Calculated properties

compound & space group & case & observed & method & remark & result \\
\hline
L12 PtNi3 & Pm-3m & - & - & DFT (r2SCAN) & doubtful & average Fermi velocity 2.619 10⁵ m/s \\
ordered Hf$_{0.5}$Ti$_{0.5}$N & P4/mmm & (110) slab, slab thickness = 6.6 Å & - & DFT (PBE) & - & WF 2.41 eV \\
B2 NiAl & Pm-3m & (110) surface, 6.0 Å film & - & DFT-LDA & - & surface energy per unit area 1.88 J m⁻² \\
MgZn4S3O2 & Imm2 & - & - & DFT (r2SCAN) & - & mass density 4.217 g/cm³; mean nearest-neighbor separation 2.090 Å; lattice parameter along the a axis 3.609 Å; b 18.17 Å; c-axis lattice parameter 4.971 Å; average bond length from O to its 4 closest atoms 2.027 Å \\
Li2CO3 & C2/m & - & Li2CO3 (C2/c): optical gap 7.5 eV (roughly, between 7.1 and 7.6 eV by the onset's assumed shape, at 295 K, by reflection electron energy loss spectroscopy) & PBE+D4 & - & calculated energy gap 4.50 eV \\
SrCl$_2$ & - & slab model of the (010) surface, ~13 Å thick & - & DFT (PBEsol) & - & ionization potential (IP) 7.53 eV \\
ZrMoTe$_8$ & P422 & (100) slab, slab thickness = 19.4 Å & - & vdW-DF-C09 & - & WF 4.95 eV \\
HfZrO4 & P21/m & - & - & SevenNet-l3i5 (machine-learned potential) & - & cell volume per atom 11.5 Å³/atom \\
Nb4AlTe8 & F-43m & - & - & revPBE & doubtful & N(E) within ~0.4 eV of E$_F$ 0.578 states/eV per atom \\
ZrSi2-type HfGe$_2$ & - & (001) slab, slab thickness = 5.6 Å & bulk HfGe2 (Cmcm): band gap 0 eV (a metal, no gap) & vdW-DF & - & calculated energy gap 0.00 eV \\
In3Sn & I4/mmm & - & - & PET-OMAD-S (machine-learned potential) & - & E$_f$ 0.00 eV/atom \\
Ga2SeS & - & neutral S-on-Ga antisite (next to 1 Ga and 3 Se) in a sheet, 36-atom cell & - & DFT (PBEsol) & - & calculated maximum bandgap in the neighbourhood of the Fermi energy 1.558 eV; calculated gap between the highest occupied and lowest unoccupied levels 0.000 eV \\
ordered Sc$_{0.4}$In$_{0.2}$Al$_{0.4}$N & R3m & $\mathrm{Ge_{In}}$, 1 in every 4 substituted & - & DFT (PBE) & doubtful: it includes the strain energy of another functional's geometry & substitution energy E$_{sub}$ 0.57 eV \\
CoNiGe2Si2 & R-3m & - & - & PET-OMat-S (machine-learned potential) & - & C$_{44}$ 40.09 GPa \\
Be4La2YScO10 & P1 & - & - & DFT (PBEsol) & - & average bond length from Sc to its 6 closest atoms 2.202 Å \\
ordered Sn$_{0.5}$Si$_{0.5}$O$_2$ & Cmmm & (010) slab, slab thickness = 6.4 Å & - & DFT (PBEsol) & - & ionization potential (IP) 7.57 eV \\
TiNbSi$_2$ & Immm & - & - & DFT (PBE) & - & lattice parameter along the a axis 3.569 Å; b 4.550 Å; c-axis lattice parameter 7.536 Å \\
NiCu$_6$ & C2/m & (100) slab, slab thickness = 8.4 Å & - & DFT (PBE) & - & WF 4.56 eV \\
Ga$_4$N$_3$As & P3m1 & $\mathrm{Si_{As}}$, 1 in every 4 substituted & - & DFT-LDA & - & lattice parameter along the a axis 3.291 Å; c-axis lattice parameter 11.30 Å; average bond length at the dopant site (4 nearest neighbors) 2.291 Å; change in average atomic volume -1.093 % \\
ordered Ga$_{0.8}$Al$_{0.2}$P & R3m & (11$\bar{2}$0) slab, slab thickness = 3.8 Å & - & DFT (PBEsol) & - & ionization potential (IP) 5.66 eV \\
ScGaYAlN$_4$ & Pm & - & - & DFT (r2SCAN) & - & average bond length from Al to its 4 closest atoms 1.919 Å; average bond length from Y to its 4 closest atoms 2.241 Å \\
Ta$_2$O$_5$ & Pbam & neutral $\mathrm{Ta_{i}}$, 28-site supercell, μ_O at the O-rich limit & - & RPBE & - & defect formation energy 13.84 eV \\
orthorhombic BaPbO$_3$ & - & neutral $\mathrm{Li_{i}}$, 30-atom simulation cell, with respect to the elemental phases & - & DFT (PBEsol) & - & defect formation energy -1.44 eV \\
BaMg2Zn2Si3 & P-4m2 & - & - & revPBE & - & N(E) within ~0.4 eV of E$_F$ 0.172 states/eV per atom \\